Calculated properties

Ga3Se3S (R-3m) by DFT (LDA) -> elastic constant C33 122.4 GPa, elastic constant C44 18.72 GPa, Poisson's ratio (Voigt–Reuss–Hill average) 0.368, polycrystalline longitudinal elastic wave velocity v_l 4.285 km/s, transverse wave speed c_T in a polycrystalline solid 1.959 km/s, elastic Debye temperature θ_D 238.4 K
CaLaFe4Ge4 (P4/mmm) by DFT (r2SCAN) -> lattice parameter along the a axis 4.032 angstrom, lattice parameter c 10.95 angstrom, crystal density 6.463 g/cm3, average distance from each atom to its closest neighbor 2.599 angstrom
HfZrSnSe6 (P312) by r2SCAN+rVV10 -> Voigt–Reuss–Hill shear modulus 18.91 GPa, Young's modulus (Voigt–Reuss–Hill average) 47.39 GPa, elastic constant C11 105.6 GPa, elastic constant C12 30.66 GPa, elastic constant C13 9.79 GPa
Sc3O (P6322), +1.5% biaxial strain in the (0001) plane, other dimensions held by DFT (r2SCAN) -> theoretical energy gap 0.00 eV
InB5P3As3 (Cm) by SevenNet-0 (machine-learned potential) -> formation energy per atom -0.08 eV atom⁻¹
SrCu2O3 (Cmmm) by DFT (LDA) -> near-Fermi-level density of states (DOS, window half-width ≈ 0.2 eV) 0.311 states/eV per atom
NaLiB2C2 (P-6m2), +2% uniaxial strain along [0001] by CHGNet 0.3.0 (machine-learned potential) -> V/N 8.9 Å³ per atom
rutile ruthenium(IV) oxide by DFT (r2SCAN) -> near-Fermi-level density of states (DOS, window half-width ≈ 0.2 eV) 0.510 states/eV per atom, Voigt–Reuss–Hill shear modulus 103.8 GPa, Young's modulus (Voigt–Reuss–Hill average) 277.6 GPa, elastic constant C11 322.0 GPa, elastic constant C12 270.5 GPa, elastic constant C13 209.0 GPa
zircon (ZrSiO4), -1% biaxial strain in the (110) plane by hybrid DFT (HSE06) -> theoretical energy gap 6.54 eV [experiment: unstrained ZrSiO4 (I41/amd): band gap = 7.1 eV (estimate from synchrotron-excited luminescence spectra)]
Mn2Rh4NiPd (Cmmm) by PET-OMat-S (machine-learned potential) -> Voigt–Reuss–Hill shear modulus 96.36 GPa, Young's modulus (Voigt–Reuss–Hill average) 243.7 GPa, Poisson's ratio (Voigt–Reuss–Hill average) 0.264, polycrystalline longitudinal elastic wave velocity v_l 5.352 km/s, transverse wave speed c_T in a polycrystalline solid 3.029 km/s, elastic Debye temperature θ_D 420.5 K
SrAsH (R3m), +1.5% biaxial strain in the (0001) plane by B1WC -> strong-absorption edge at α = 10 × 10⁴ cm⁻¹ 2.705 eV, reflectivity R(λ = 589 nm) 21.76 %, index of refraction at 589 nm 2.749, extinction coefficient at 589 nm 0.000, index of refraction at 193 nm 2.330, extinction coefficient at 193 nm 1.591
NiPtBi3 (P21/m) by SG4 -> near-Fermi-level density of states (DOS, window half-width ≈ 0.2 eV) 0.516 states/eV per atom
C2H4Sb4 (Cc) by r2SCAN+rVV10 -> average electron effective mass 0.47 m0
HfZr2Pt4Bi4 (Ama2) by DFT (r2SCAN) (remark: doubtful) -> average electron effective mass 0.23 m0
BaAu2SnTe3Se (P1) by rMS-RPBEl (remark: doubtful: the gap is so narrow that the bands may be crossed or inverted) -> theoretical min. direct gap 0.206 eV
Ta4RuCo4Ni (P4/mmm) by DFT (LDA) (remark: doubtful: it includes the strain energy of another functional's geometry) -> formation energy per atom -0.14 eV atom⁻¹
TaNbSi3C5 (P3m1), -2% uniaxial strain along [1-100] by DFT (r2SCAN) -> V/N 11.8 Å³ per atom
Os4Ni5 (I4/mmm) by DFT (r2SCAN) -> elastic constant C33 473.9 GPa, elastic constant C44 177.1 GPa, Poisson's ratio (Voigt–Reuss–Hill average) 0.301, polycrystalline longitudinal elastic wave velocity v_l 5.455 km/s, transverse wave speed c_T in a polycrystalline solid 2.909 km/s, elastic Debye temperature θ_D 420.6 K
Pd2Pt2Cu (Cmcm) by hybrid DFT (HSE06) -> formation energy per atom -0.09 eV atom⁻¹
LaScAl2O6 (P4/mmm) by DFT (LDA) -> average electron effective mass 0.64 m0
Sr2YO3 (P-3m1), P3m1 order with 17% unlike pairs by DFT-PBEsol -> V/N 15.5 Å³ per atom
potassium hexafluoroiodate (R-3m) by hybrid DFT (HSE06) -> theoretical min. direct gap 5.142 eV, direction-averaged hole mass m_h (harmonic mean) 3.771 m0, median energy of optical excitations 9.445 eV
BaSr4SnS6 (C2/m) by PBEsol+D3 -> theoretical energy gap 2.06 eV
C5H5NO (P41212), at 4 GPa by DSH -> theoretical energy gap 5.75 eV